Sr2Al2Sn3 [C2/m] was studied in rMS-RPBEl, where its density of states within about 0.4 eV of the Fermi level equals 0.409 states/eV per atom.
Within DFT-HSE06, HfZr6In [P-6m2] is found to have a density of states within about 0.4 eV of the Fermi level of 0.602 states/eV per atom.
Fe2PtNi3 [P4/mmm] was studied in DFT-r2SCAN (remark: doubtful: it includes the strain energy of another functional's geometry), where its formation energy equals -0.1 eV/atom.
Heusler MnCo2Si [Fm-3m] was studied in DFT-r2SCAN, where its formation energy equals -0.5 eV/atom. As measured, it has a formation enthalpy of -169.6 kJ/mol (powder, 298 K, high-temperature direct synthesis calorimetry).
Within DFT (LDA), Ca2MgGa7 [P-4m2] is found to have a calculated band gap of 0.0 eV.
Within TM, CrV2C [Cmcm] (remark: doubtful: it includes the strain energy of another functional's geometry) is found to have a formation energy of -0.2 eV/atom.
Within DFT-r2SCAN, PrFeGe3 [I4mm] is found to have a calculated band gap of 0.0 eV.
Within DFT-r2SCAN, LaAlTeSe [Pm] (1 + 1 superlattice) is found to have a volume of 28 Å³/atom.
MgCdHg2Se4 [Pmm2] was studied in MN15, where its calculated band gap equals 1.9 eV.
Within DFT-PBEsol, Mg2CrMoN4 [P-3m1] (2 + 2 superlattice) is found to have a calculated band gap of 0.0 eV.
Pd3Pt3Cu4 [P2/c] (2 + 2 superlattice) was studied in HISS, where its calculated band gap equals 0.0 eV.
K6OSe2 [P-3m1] was studied in DFT-HSE06, where its calculated band gap equals 2.8 eV.
Within PBEsol+DMFT, Rb2MnBr2Cl2 [I4/mmm] (1 + 1 superlattice) (remark: not the ground state) is found to have a largest lasting moment of a d shell in the paramagnet of 4.847 μB and a largest instantaneous moment of a d shell of 4.862 μB.
TiWMoCo [Imm2] was studied in MACE-MPA-0 (machine-learned potential), where its formation energy equals 0.0 eV/atom.
Within MACE-MPA-0 (machine-learned potential), SrLiCuO2 [Imma] (1 + 1 superlattice) is found to have a shear modulus (Hill average) of 32.05 GPa, a Young's modulus (Hill average) of 84.05 GPa, a highest zone-centre vibration of the computed cell of 700.5 cm⁻¹, a Poisson's ratio (Hill average) of 0.311, a longitudinal speed of sound in a polycrystal of 5.183 km/s and a transverse speed of sound in a polycrystal of 2.712 km/s.
Within DFT-PBEsol, LaZnAlGaGe [P4mm] (2 + 2 superlattice) is found to have a density of states within about 0.4 eV of the Fermi level of 0.445 states/eV per atom.
LuHBr2 [P63/mmc] was studied in MS0, where its mean electron effective mass equals 0.85 m_e.
Os2MnCoSn8 [P422] (1 + 1 superlattice) was studied in DFT-PBEsol, where its formation energy equals 0.0 eV/atom.
CaMgSn2O6 [C2/m] (2 + 2 superlattice) was studied in DFT-PBEsol (remark: doubtful), where its hole mass (harmonic mean over directions) equals 3.214 m_e.
Within DFT-r2SCAN, CdPbZr6 [P4/mmm] (1 + 1 superlattice) is found to have a formation energy of -0.2 eV/atom.
Within TM, MgZnC [P4/nmm] (3 + 3 superlattice) is found to have a median energy of the optical transitions of 4.152 eV.
Ni2GaSnAl [P2/c] (2 + 2 superlattice) was studied in DFT-PBEsol, where its formation energy equals -0.4 eV/atom.
Within DFT-r2SCAN, CsRbCaMgSb2 [Pm] (2 + 2 superlattice) is found to have a bulk modulus of 20 GPa.
Within DFT-PBEsol, Mg2Ag3Hg [P-3m1] is found to have a volume of 18 Å³/atom.
Within HSEsol, CsRbMg2Sb2 [P4mm] is found to have a hole mass (harmonic mean over directions) of 0.473 m_e, a shear modulus (Hill average) of 13.23 GPa, a Young's modulus (Hill average) of 32.82 GPa, an elastic constant C11 of 52.33 GPa, an elastic constant C12 of 7.31 GPa and an elastic constant C13 of 12.31 GPa.
WBC [P2/c] (2 + 2 superlattice) was studied in PET-OMAD-S (machine-learned potential), where its formation energy equals 0.1 eV/atom.
Within DFT-PBEsol, ZrTiIr6 [Fm-3m] (1 + 1 superlattice) is found to have a density of states within about 0.4 eV of the Fermi level of 0.729 states/eV per atom.
Sr2MnZnO2S2 [P3m1] was studied in DFT-r2SCAN, where its hole mass (harmonic mean over directions) equals 0.770 m_e, its largest spin moment on one atom equals 4.364 μB and its median energy of the optical transitions equals 7.167 eV.
LuAgTe2 [P-3m1] was studied in DFT-HSE06, where its calculated band gap equals 1.3 eV.
SrCaVO3 [P2/m] (1 + 1 superlattice) was studied in DFT-PBEsol (remark: not the ground state), where its formation energy equals -2.4 eV/atom.
NiAs-type SnCu [P63/mmc] was studied in PET-OMAD-S (machine-learned potential), where its formation energy equals -0.1 eV/atom.
Ti6TlInN2 [P4/mmm] (2 + 2 superlattice) was studied in DFT-r2SCAN, where its formation energy equals -0.9 eV/atom.